Compound & Method & Theoretical smallest direct gap [eV] & experimental value \\
\hline
α-PbO2-type SnO$_2$ & revM06 & 5.448 & SnO2 (Pbcn): band gap 3.74 eV (film, optical transmission) \\